First-principles data

PBEsol gives rhombohedral HgCdSSe [R3m] (at 4 GPa) (remark: without LO-TO splitting) a top optical phonon of 274 cm-1.

GFN1-xTB (tight binding) gives trigonal ordered NbS0.5Se1.5 [P3m1] (remark: without LO-TO splitting) a top optical phonon of 318 cm-1.

PBEsol gives cubic Ru3Sb [Pm-3m] (remark: without LO-TO splitting) a top optical phonon of 213 cm-1.

r2SCAN predicts that tetragonal AlCo2Ti [P4/mmm] (remark: without LO-TO splitting) has a top optical phonon of 403 cm-1.

PBE gives hexagonal WC [P-6m2] (lattice fixed to that of WN) (remark: without LO-TO splitting) a top optical phonon of 607 cm-1.

PET-OMat-S (machine-learned potential) predicts that trigonal Cd2BeS2Se [P3m1] (remark: without LO-TO splitting) has a top optical phonon of 574 cm-1.

PET-OMat-S (machine-learned potential) predicts that hexagonal CoSe [P6_3/mmc] (at 6 GPa) (remark: without LO-TO splitting) has a top optical phonon of 252 cm-1.

PET-OMAD-S (machine-learned potential) gives InAl2Sb3 [P3m1] (+1% uniaxial strain along [1-100]) (remark: without LO-TO splitting) a top optical phonon of 315 cm-1.

PBEsol predicts that hexagonal Sc2Ca2CAs2 [P-6m2] (+1.2% [0001] uniaxial strain) (remark: without LO-TO splitting) has a top optical phonon of 398 cm-1.

PBEsol gives CdZnSSe [R3m] (+1% biaxial strain in the (0001) plane, other dimensions held) (remark: without LO-TO splitting) a top optical phonon of 269 cm-1.

PBEsol predicts that orthorhombic MoHf3N4 [Cmmm] (remark: without LO-TO splitting) has a top optical phonon of 562 cm-1.

PET-OMAD-S+D3(BJ) (machine-learned potential) predicts that trigonal Al4TeSeS2 [P3m1] (remark: without LO-TO splitting) has a top optical phonon of 469 cm-1.

Measurements on unstrained Mg (hcp, P63/mmc) find a highest zone-centre phonon of 7.23 THz (290 K, Γ3+ mode, from force-constant fit to measured phonon data). PBEsol gives hexagonal close-packed Mg ((11-20) biaxial strain, ε∥ = -2.4%, ε⊥ = 0) (remark: without LO-TO splitting) a top optical phonon of 280 cm-1.

MACE-MPA-0+D3(BJ) (machine-learned potential) gives monoclinic SnZrHf2S8 [P2/m] (remark: without LO-TO splitting) a top optical phonon of 331 cm-1.

PET-OMat-S+D3(BJ) (machine-learned potential) gives orthorhombic InGa2YN4 [Pmm2] (remark: without LO-TO splitting) a top optical phonon of 610 cm-1.

SevenNet-l3i5 (machine-learned potential) gives rhombohedral ordered In0.8Al0.2N [R-3m] (remark: without LO-TO splitting) a top optical phonon of 642 cm-1.

PET-MAD-S 1.6 (machine-learned potential) predicts that BaCu2S2 [I4/mmm] (-2% uniaxial strain along [100]) (remark: without LO-TO splitting) has a top optical phonon of 304 cm-1.

PET-MAD-S 1.6 (machine-learned potential) gives NiAs-type TiAs [P6_3/mmc] (+0.8% (0001) biaxial strain) (remark: without LO-TO splitting) a top optical phonon of 257 cm-1.

PBE predicts that InTe [Fm-3m] (at 4.5 GPa) (remark: without LO-TO splitting) has a top optical phonon of 103 cm-1.

PBE predicts that rhombohedral HfZnP2 [R3m] (at 2 GPa) (remark: without LO-TO splitting) has a top optical phonon of 370 cm-1.

PBE predicts that PbFBr [P4/nmm] (remark: without LO-TO splitting) has a top optical phonon of 204 cm-1.

PBEsol gives monoclinic Al4PAsSb2 [Cm] (remark: without LO-TO splitting) a top optical phonon of 407 cm-1.

Experiment gives unstrained CaK2C2O6 (R-3m) a highest zone-centre phonon of 1401 cm⁻¹ (Raman spectroscopy). PBEsol gives rhombohedral CaK2C2O6 [R-3m] (+3% [1-100] uniaxial strain) (remark: without LO-TO splitting) a top optical phonon of 1415 cm-1.

When ZrC (Fm-3m) is measured, the zone-centre TO phonon is 13 THz, or 434 cm⁻¹ (zone-centre optical mode, TO and LO not distinguished). PET-OMAD-S (machine-learned potential) gives B1 ZrC (remark: without LO-TO splitting) a top optical phonon of 399 cm-1.